{"formula": "In₂ScYN₄", "sg": "R3̄m", "case": "oxygen incorporated on the nitrogen sublattice (O_{N}) (next to 3 In and 3 Sc), 1 in 16", "xc": "r2SCAN meta-GGA", "remark": "doubtful: it includes the strain energy of another functional's geometry", "substitutional energy [eV]": -1.65}
{"formula": "Al₂ZnNi₂Fe", "sg": "Pm", "xc": "DFT (PBE)", "formation energy per atom [eV per atom]": -0.41}
{"formula": "PbSiGe2", "sg": "Pmn21", "xc": "DFT (PBEsol)", "volume per atom [A^3/atom]": 25.8}
{"formula": "Zr2Si", "sg": "I4/mcm", "case": "(101) surface, 6.2 Å film", "xc": "DFT-LDA", "work function [eV]": 3.54}
{"formula": "YCI", "sg": "C2/m", "case": "free-standing 2D crystal, 1 layer", "xc": "r2SCAN meta-GGA", "DOS within ~0.2 eV of EF [states/eV per atom]": 0.298}
{"formula": "GaInSSe", "sg": "R3m", "xc": "PBE+D3(BJ)", "formation energy per atom [eV per atom]": -0.56}
{"formula": "InGa4AlP6", "sg": "P3m1", "case": "neutral Ga vacancy (site 2 of 4), 36-atom cell", "xc": "DFT-LDA", "remark": "doubtful: the moment doesn't fit the electron count, so bands are partly filled on this k-mesh", "calculated maximum gap around the Fermi energy [eV]": 0.755, "calculated energy separation between the highest filled and lowest empty states [eV]": 0.000}
{"formula": "CaYScTe2Se2", "sg": "P2/m", "xc": "PET-OMat-S+D3(BJ) (machine-learned potential)", "VRH shear modulus G [GPa]": 27.53, "Hill Young's modulus EH [GPa]": 67.85, "max. Γ phonon freq. (computed cell) [cm⁻¹]": 253.7, "ΔH_mix relative to CaY₂Te₂Se₂ (P2/m) and CaSc₂Te₂Se₂ (P2/m) [meV per atom]": 4.575, "isotropic Poisson ratio (VRH)": 0.232, "longitudinal wave speed cL in a polycrystal [km s⁻¹]": 4.023}
{"formula": "Al₅Zn₂", "sg": "C2/m", "xc": "DFT (PBE)", "shortest interatomic contact [Å]": 2.793}
{"formula": "Ti3Al", "sg": "P63/mmc", "case": "Fe substituting for Al, 1 in 6", "xc": "PET-OMat-S (machine-learned potential)", "substitutional energy [eV]": 1.58}
{"formula": "Al2AsSb", "sg": "P3m1", "case": "(11-20) surface, 8.4 Å film", "xc": "DFT (PBEsol)", "EA [eV]": 3.90}
{"formula": "Cd₂SSe", "sg": "Pmn2₁", "xc": "HSE06@PBE", "calculated bandgap [eV]": 1.52}
{"formula": "Ni₂SrAs₂", "case": "(101) surface slab, about 8 Å thick (on the ordered crystal's own axes), with Sb for the outermost As", "xc": "DFT (PBEsol)", "DOS within ~0.2 eV of EF [states/eV per atom]": 0.751}
{"formula": "NbK₃O₈", "sg": "I4̄2m", "xc": "DFT-LDA", "calculated maximum gap around the Fermi energy [eV]": 2.667, "calculated energy separation between the highest filled and lowest empty states [eV]": 2.667}
{"formula": "TiMoNi4", "sg": "C2/m", "case": "(110) surface, 10.1 Å film", "xc": "DFT (PBEsol)", "DOS within ~0.2 eV of EF [states/eV per atom]": 0.835}
{"formula": "GaTe", "case": "neutral gallium antisite on the tellurium site (Ga_{Te}) in a sheet, 36-atom cell", "xc": "WC", "remark": "doubtful", "total spin magnetic moment of the cell [μ_B]": 0.988}
{"formula": "Ga₃PAs₂ (010)", "sg": "Imm2", "case": "11.8 Å film", "xc": "PBE+D3", "EA [eV]": 3.95}
{"formula": "Al₅Ga (100)", "sg": "C2/m", "case": "6.0 Å film", "xc": "PBE+rVV10L", "work function [eV]": 4.48}
{"formula": "body-centered cubic Ni", "measured": "Ni (bcc, Im-3m): saturation moment per atom 0.52 μB (film, grown on GaAs(100), thickness up to 3.5 nm)", "xc": "DFT (PBEsol)", "magnetic moment per atom [Bohr magnetons per atom]": 0.54}
{"formula": "Ga2Te5", "sg": "I4/m", "xc": "PET-MAD-S 1.6 (machine-learned potential)", "formation energy per atom [eV per atom]": -0.31}
{"formula": "Al₂Zr₅C₃", "sg": "C2/m", "case": "neutral carbon monovacancy (V_{C}) (site 1 of 2), 30-atom cell, from the pure elements", "xc": "r2SCAN meta-GGA", "defect formation enthalpy ΔHf [eV]": 2.92}
{"formula": "Al₆Cu₂Mo₂Ta", "sg": "Cm", "case": "neutral aluminum monovacancy (V_{Al}) (next to 6 Al, 2 Cu, 3 Mo and 1 Ta), 33-atom cell", "xc": "r2SCAN meta-GGA", "DOS within ~0.4 eV of EF [states/eV per atom]": 0.454}
{"formula": "TaScBa₂O₆", "sg": "P4/mmm", "case": "chlorine incorporated on the oxygen sublattice (Cl_{O}) (next to 1 Ta), 1 in 24", "xc": "DFT (PBE)", "substitutional energy [eV]": 3.45}
{"formula": "CuI", "sg": "P3m1", "case": "free-standing 2D crystal, 4 layers", "xc": "PBE+D3(BJ)", "energy of cleavage [J m-2]": 0.34}
{"formula": "CuSc₂GeN₄ (112̄0)", "sg": "P6̄m2", "case": "8.5 Å film", "xc": "PET-OMAD-S (machine-learned potential)", "γ_surf [J m-2]": 0.94}
{"formula": "VSSe", "case": "sheet", "xc": "RPBE", "remark": "doubtful", "work function [eV]": 5.35}
{"formula": "MnNiO2", "sg": "P4/mmm", "case": "(110) surface, 4.4 Å film", "xc": "DFT (PBE)", "remark": "not the ground state; doubtful", "magnetic moment per atom [Bohr magnetons per atom]": 1.59}
{"formula": "Nb₂Ta₂TiN₅", "sg": "C2/m", "xc": "DFT (PBEsol)", "DOS within ~0.2 eV of EF [states/eV per atom]": 0.352, "VRH shear modulus G [GPa]": 152.4, "Hill Young's modulus EH [GPa]": 396.3}
{"formula": "Pd₂YSb₂ (100)", "sg": "P4/nmm", "case": "4.5 Å film", "xc": "r2SCAN+rVV10", "DOS within ~0.2 eV of EF [states/eV per atom]": 0.317}
{"formula": "TaNb2C3", "sg": "Immm", "xc": "vdW-DF-cx", "DOS within ~0.2 eV of EF [states/eV per atom]": 0.340}
{"formula": "TiZrPb₂O₆", "sg": "Pmm2", "case": "indium incorporated on the lead sublattice (In_{Pb}), 1 in 8", "xc": "MACE-MPA-0 (machine-learned potential)", "substitutional energy [eV]": 0.95}
{"formula": "MgZn4O5", "sg": "C2/m", "case": "(100) surface, 17.4 Å film", "measured": "Zn0.8Mg0.2O (P63mc): electron affinity 3.7 eV (film, UPS and UV-vis Tauc gap)", "xc": "HSEsol", "EA [eV]": 4.43}